DFT results

Within PET-OMat-S (machine-learned potential), IrCd2Sn2 (space group Aea2, orthorhombic) (SL with (m, n) = (1, 1)) is found to have an atomic volume of 24 A^3/atom.
Within PET-OMat-S (machine-learned potential), PtZn3 (space group I4/mmm) is found to have an atomic volume of 14 A^3/atom.
A15 Mo3Ge was studied in SevenNet-0 (machine-learned potential), where its atomic volume equals 15 A^3/atom.
AlGaN2 (space group P3m1) (3 + 3 superlattice) was studied in GGA-PBEsol, where its atomic volume equals 11 A^3/atom.
TaVIr2 (space group P4/mmm, tetragonal) (SL with (m, n) = (1, 1)) was studied in r²SCAN, where its atomic volume equals 15 A^3/atom.
Zn4SSeTe2 (space group I-4, tetragonal) was studied in r²SCAN, where its atomic volume equals 25 A^3/atom.
Within SevenNet-0+D3(BJ) (machine-learned potential), ZrTiO4 (zirconium titanate) (space group Pmmm, orthorhombic) (SL with (m, n) = (1, 1)) is found to have an atomic volume of 12 A^3/atom.
LaYAu2O4 (space group P-3m1, trigonal) (SL with (m, n) = (1, 1)) was studied in GGA-PBEsol, where its atomic volume equals 18 A^3/atom.
LaZrMn4 (space group F-43m, cubic) (SL with (m, n) = (1, 1)) was studied in PET-OMat-S (machine-learned potential), where its atomic volume equals 16 A^3/atom.
Ir2NiPtCu6 (space group Pm) was studied in GGA-PBEsol, where its atomic volume equals 12 A^3/atom.
Within MACE-MPA-0+D3(BJ) (machine-learned potential), Cs2Tl2NiPdSe4 (space group Pmm2, orthorhombic) (SL with (m, n) = (1, 1)) is found to have an atomic volume of 29 A^3/atom.
Within GGA-PBEsol, BAl2PSb2 (space group Imm2, orthorhombic) is found to have an atomic volume of 22 A^3/atom.
Within HSE12s, TaWRu4In2 (space group R-3m) (1 + 1 superlattice) is found to have an atomic volume of 15 A^3/atom.
Within r²SCAN, Nb5RuSiGe (space group Pmm2) (1 + 1 superlattice) is found to have an atomic volume of 16 A^3/atom.
CrB-type YGe was studied in r2SCAN+SOC, where its atomic volume equals 23 A^3/atom.
Within r²SCAN, MoWIr2Co4 (space group Amm2, orthorhombic) (SL with (m, n) = (1, 1)) is found to have an atomic volume of 13 A^3/atom.
Sr2CdSi (space group Amm2, orthorhombic) was studied in r²SCAN, where its atomic volume equals 32 A^3/atom.
NbVRu3Ge2 (space group R3m, rhombohedral) (SL with (m, n) = (1, 1)) was studied in GGA-PBEsol, where its atomic volume equals 15 A^3/atom.
Au3InBi2 (space group I4/mmm) was studied in GGA-PBEsol, where its atomic volume equals 24 A^3/atom.
Within WC, GeS2 (germanium disulfide) (space group I-42d, tetragonal) is found to have an atomic volume of 23 A^3/atom. As measured, it has a volume of 22.88 Å³/atom (diffraction).
Within r²SCAN, CuHg2GaSe4 (space group I-42m) is found to have an atomic volume of 26 A^3/atom.
Within PET-OMat-S (machine-learned potential), B2 CoFe (space group Pm-3m) is found to have an atomic volume of 11 A^3/atom. Measurements on it find a volume of 11.66 Å³/atom (diffraction).
Within HSE, Ba3STeSe (space group P2/c) (2 + 2 superlattice) is found to have an atomic volume of 37 A^3/atom.
Within PBEsol+D3(BJ)-ATM, SrCuGaN (space group P4/nmm, tetragonal) is found to have an atomic volume of 16 A^3/atom.